r2SCAN predicts that HfTi2SnO8 (hafnium titanium tin oxide) in Imm2 has an atomic volume of 11.4 Å³/atom.
Stillinger-Weber (force field) predicts that zinc-blende ZnS in F-43m has an atomic volume of 19.7 Å³/atom. Measurements on it find a volume of 19.84 Å³/atom (diffraction).
PET-MAD-S 1.6 (machine-learned potential) predicts that In4AlP2As3 in I-4m2 has an atomic volume of 26.2 Å³/atom.
r2SCAN predicts that diniobium carbide in Pnma has an atomic volume of 14.1 Å³/atom.
rVV10 predicts that CrSBr in Pmmn has an atomic volume of 22.5 Å³/atom.
MACE-MPA-0 (machine-learned potential) predicts that lanthanum orthoantimonate in Pbcn has an atomic volume of 15.4 Å³/atom.
MACE-MPA-0+D3(BJ) (machine-learned potential) gives rhombohedral K2Sn2O3 in R-3m an atomic volume of 21.9 Å³/atom. Measurements on it find a volume of 21.28 Å³/atom (diffraction).
PBEsol predicts that Cu3Ni3SeS5 in P3m1 has an atomic volume of 15.7 Å³/atom.
PET-OMat-S (machine-learned potential) gives β-GaAlO3 in C2/m an atomic volume of 10.4 Å³/atom.
EAM (force field) gives FeNi3 in Fm-3m an atomic volume of 10.8 Å³/atom. When FeNi3 (Pm-3m) is measured, the volume is 11.14 Å³/atom (diffraction).
PBEsol predicts that Ag2Cr3Se5STe in P31m has an atomic volume of 18.6 Å³/atom.
MACE-MPA-0 (machine-learned potential) gives MnVO4 (manganese vanadium oxide) in Cmcm (remark: doubtful: it relaxed to a cell whose proportions differ from the given one's by over 8%) an atomic volume of 12.9 Å³/atom.
PET-OMat-S (machine-learned potential) predicts that lithium iron arsenide in P4/nmm has an atomic volume of 14.5 Å³/atom. When it is measured, the volume is 14.94 Å³/atom (100 K, diffraction).
PBE predicts that MnPtSb (manganese platinum antimonide) in F-43m has an atomic volume of 20.2 Å³/atom. Experiment gives it a volume of 19.96 Å³/atom (diffraction).
PBEsol gives HfZrTa2Nb2V2C8 in R3m an atomic volume of 10.8 Å³/atom.
PBE gives ZnCdGeSiO6 in R3 an atomic volume of 10.7 Å³/atom.
MACE-MPA-0 (machine-learned potential) gives Ga2PSb in P3m1 an atomic volume of 25.5 Å³/atom.
RPBE gives IrRhO4 (iridium rhodium oxide) in Cmmm an atomic volume of 11.0 Å³/atom.
LDA gives titanium dioxide in P63/mmc an atomic volume of 23.6 Å³/atom. In experiments on TiO2 (P42/mnm), the volume is 10.41 Å³/atom (diffraction).
PET-OMat-S (machine-learned potential) gives chalcopyrite NaPN2 in I-42d an atomic volume of 11.0 Å³/atom. In experiments on it, the volume is 10.78 Å³/atom (diffraction).
PBE+D3(BJ) gives SnPtS4 (tin platinum sulfide) in P2/m an atomic volume of 20.0 Å³/atom.
PBE predicts that CdZn2O3 (cadmium zinc oxide) in C2 has an atomic volume of 13.7 Å³/atom.
PBEsol predicts that AuCuAl4 in I422 has an atomic volume of 16.0 Å³/atom.
rigid-ion Morse (force field) predicts that calcium titanate in Imma has an atomic volume of 11.3 Å³/atom. In the lab, CaTiO3 (Pnma) shows a volume of 11.17 Å³/atom (298 K, diffraction).